Calculated properties

[DFT-HSE06] CsRbSn2O3 (space group C2, #5), in the unit cell of CsKSn2O3: calculated energy band gap = 2.10 eV
[DFT-PBEsol] TaNbNi4Al6 (space group I4/mmm, #139): minimum optical phonon frequency ω_min at the Γ point (imaginary modes negative) = 113.2 1/cm
[SevenNet-l3i5 (machine-learned potential)] LuRu2B2 (space group I4/mmm, #139) (remark: doubtful: this method may have relaxed the cell to another structure than the given one; without LO-TO splitting): highest phonon wavenumber at q = 0 (without LO–TO splitting) = 580 1/cm
[r2SCAN+D3(BJ)] Ta2W2Se6TeS (space group Cm): cell volume per atom = 21.6 Å3/atom
[DFT-PBEsol] zincblende cadmium monosulfide (space group F-43m, #216): cell volume per atom = 24.8 Å3/atom [lab value: volume = 24.81 Å³/atom (diffraction)]
[DFT (LDA)] HfTiRu2 (space group Fm-3m), +2.4% biaxial strain in the (001) plane, other dimensions held (remark: doubtful): avg. Fermi velocity vF = 4.149 10⁵ m/s
[DFT-HSE06] CaAlSnGe2 (space group Cm, #8): calculated energy band gap = 0.00 eV
[DFT-HSE06] Cs2CdSnI6 (space group Fm-3m): ΔHf = -1.12 eV atom⁻¹
[DFT-PBEsol] NaCaCdInBr6 (space group R3, #146): elastic stiffness c33 = 29.53 GPa, elastic stiffness c44 = 9.01 GPa, highest zone-center phonon frequency of the computed cell = 190.3 1/cm, ΔH_mix relative to NaCa2InBr6 (R3) and NaCd2InBr6 (R3) = 6.055 meV per atom, Hill-averaged Poisson ratio = 0.367, vL (polycrystal) = 2.913 km/s
[DFT (LDA)] Ba4Li3AgP4 (space group Imm2, #44) (remark: doubtful: it includes the strain energy of another functional's geometry): ΔHf = -0.93 eV atom⁻¹
[DFT-PBEsol] KCdSbBrF5 (space group P1): bulk elastic modulus = 15 GPa
[PET-MAD-S 1.6 (machine-learned potential)] In4AsPBi2 (space group I-4, #82), (001) plane strained biaxially by +1.5%: cell volume per atom = 32.5 Å3/atom
[DFT-r2SCAN] ordered ZnS0.4Se0.6 (space group Imm2, #44), uniaxially strained by +2.4% along [010] (remark: without LO-TO splitting): highest phonon wavenumber at q = 0 (without LO–TO splitting) = 319 1/cm
[DFT-PBEsol] CsK2F3 (space group P-3m1, #164) (remark: doubtful): direction-averaged hole mass mh (harmonic mean) = 4.240 m₀
[DFT-PBEsol] Sc2S2Se (space group Immm, #71), +2% [001] uniaxial strain, lateral dimensions fixed: strain energy = 1.798 meV per atom, uniaxial normal stress (compression negative) = 1.468 GPa
[DFT (LDA)] TiGeO4 (space group Cmmm, #65), in the unit cell of HfGeO4: minimum optical phonon frequency ω_min at the Γ point (imaginary modes negative) = -137.2 1/cm